DFT results

Crystal; Symmetry; Case; experiment; Method; Remark; Result
FeGa₂Te₄; #111; under biaxial strain of +1% in the (001) plane; -; GGA-PBE; -; "density of states within about 0.4 eV of the Fermi energy 0.388 states/eV per atom; largest local spin magnetic moment μ_spin 3.053 μ_B; total energy per atom referenced to zero strain 0.877 meV/atom; direction-averaged in-plane stress σip (positive for tension) 0.485 GPa"
MgNiO2; R-3m; -; -; HSE; -; total magnetic moment per atom 0.50 Bohr magnetons per atom
Ag₃Cu₃Sn₂; #25; +2% biaxial strain parallel to (001), zero out-of-plane strain; -; GGA-PBEsol; -; calculated energy gap 0.00 eV
CaMgCl₄; #164; -; -; r2SCAN+rVV10; -; volume 24.7 A^3/atom
RuPdNiSi₆; #156; -; -; GGA-PBE; doubtful: it includes the strain energy of another functional's geometry; enthalpy of formation -0.25 eV atom⁻¹
ordered Sc₀.₅In₀.₅N; #156; under biaxial strain of -3% in the (0001) plane; -; r²SCAN; -; "total energy per atom referenced to zero strain 20.16 meV/atom; direction-averaged in-plane stress σip (positive for tension) -7.517 GPa"
GeSi₂O₆; #5; -; -; GGA-PBE; doubtful; directionally averaged hole effective mass (harmonic mean) 3.506 m_0
TiSi₂; #225; -; TiSi2 (Fddd): volume 14.14 Å³/atom (diffraction); r²SCAN; -; volume 17.4 A^3/atom
In₃BP₄; #215; -; -; LDA; -; directionally averaged hole effective mass (harmonic mean) 0.450 m_0
Sb₂Se₂Te; -; two-dimensional structure, strained +0.75% along both in-plane axes; -; GGA-PBEsol; -; "mean nearest-neighbour (NN) spacing 2.899 angstrom; thickness between the outermost atoms 6.875 angstrom; smallest first-neighbour distance of antimony 2.799 angstrom; longest Sb–neighbour distance in the first coordination sphere 2.988 angstrom"
wurtzite Si₀.₅Ge₀.₅; -; -; Si0.5Ge0.5 (alloy, amorphous): optical gap 1.45 eV (film, hydrogenated a-Si,Ge:H, about 50 at.% Ge, glow discharge, Tauc plot); PBE0@PBE; -; calculated energy gap 1.59 eV
Mn5FeSn2; Amm2; -; -; r²SCAN; -; total magnetic moment per atom 1.78 Bohr magnetons per atom
Ti₄CrN₅; #71; -; -; vdW-DF2; -; calculated energy gap 0.00 eV
Ti₂TaNb₃N₆; #8; under biaxial strain of +2.4% in the (100) plane; -; GGA-PBE; -; calculated energy gap 0.00 eV
NiCu₂Zn; #123; -3% strain applied along the [001] axis; unstrained NiCu2Zn (P4/mmm): volume 12.01 Å³/atom (diffraction); GGA-PBE; -; volume 11.9 A^3/atom
MoReS₂Se₂; -; two-dimensional structure, uniaxial ΔL/L0 = +3% along the in-plane direction orthogonal to a shortest lattice vector; -; GGA-PBEsol; -; "density of states within about 0.2 eV of the Fermi energy 0.468 states/eV per atom; total energy per atom referenced to zero strain 6.607 meV/atom; uniaxial stress (tension positive) 2.427 N/m"
CrNbCSi; R3m; -; -; GGA-PBEsol; -; volume 12.2 A^3/atom
ordered PbS₀.₅Se₀.₅; #166; under biaxial strain of +1.2% in the (101̄0) plane; -; PET-OMAD-S (machine-learned potential); -; "total energy per atom referenced to zero strain 1.579 meV/atom; direction-averaged in-plane stress σip (positive for tension) 0.763 GPa"
SnSiO4; P21; -; -; rigid-ion Morse (force field); doubtful: it relaxed to a cell whose proportions differ from the given one's by over 8%; volume 14.5 A^3/atom
HfZrGe₂O₈; #119; under biaxial strain of -1.5% in the (001) plane; -; GGA-PBEsol; -; lattice strain Δd/d0 of the (001) planes 1.016 %
Cu6PbO5; I4mm; -; -; MACE-MPA-0 (machine-learned potential); -; volume 12.7 A^3/atom
β-brass (CuZn); Pm-3m; -; formation enthalpy -23.9 kJ/mol, or -0.124 eV/atom; r²SCAN; -; enthalpy of formation -0.10 eV atom⁻¹
VWN2Se2; P4/mmm; -; -; PBE+D3(BJ); -; enthalpy of formation -0.39 eV atom⁻¹
Li₂Ca₂AsSb; #99; -; -; PET-OMat-S (machine-learned potential); -; volume 30.4 A^3/atom
Al₅GaP₆; #157; -; -; PET-MAD-S 1.6 (machine-learned potential); -; lowest zone-center optical phonon frequency (negative if imaginary) 104.6 1/cm
Al; #225; -; bulk modulus 70 GPa (typical value); EAM (force field); -; incompressibility 78 GPa
Rb₄FeSbCl₁₂; #123; under biaxial strain of -3% in the (001) plane; -; MACE-MPA-0 (machine-learned potential); -; volume 30.2 A^3/atom
ordered SnS₀.₈Se₀.₂; #71; under biaxial strain of +1% in the (001) plane; -; GGA-PBE; -; "longest Se–neighbour distance in the first coordination sphere 3.012 angstrom; lattice strain Δd/d0 of the (001) planes -0.713 %"
half-Heusler HfNiSi; -; -; -; RPBE; -; calculated energy gap 0.70 eV
W3Mo5N8; P-6m2; -; -; r²SCAN; -; density of states within about 0.4 eV of the Fermi energy 0.363 states/eV per atom
LiPtIn₂; #225; -; -; GGA-PBE; without LO-TO splitting; top zone-centre optical mode 283 1/cm
CdZnSi₂O₆; #146; under biaxial strain of +1.5% in the (0001) plane; -; r²SCAN; -; lattice strain Δd/d0 of the (0001) planes -1.003 %